Cu3Au-type Pt3In, [001] axis strained uniaxially by +1.2%; DFT (LDA); volume 15.6 Å³/atom; vs experiment: unstrained Pt3In (Pm-3m): volume 15.86 Å³/atom (diffraction)
B3N2P [I-4m2], -0.8% uniaxial strain along [110]; DFT-r2SCAN; volume 7.6 Å³/atom
TiVGe [I4/mmm]; AM05; volume 14.6 Å³/atom
purple plague (AuAl2); DFT (LDA); volume 17.7 Å³/atom; vs experiment: volume 18.00 Å³/atom (diffraction)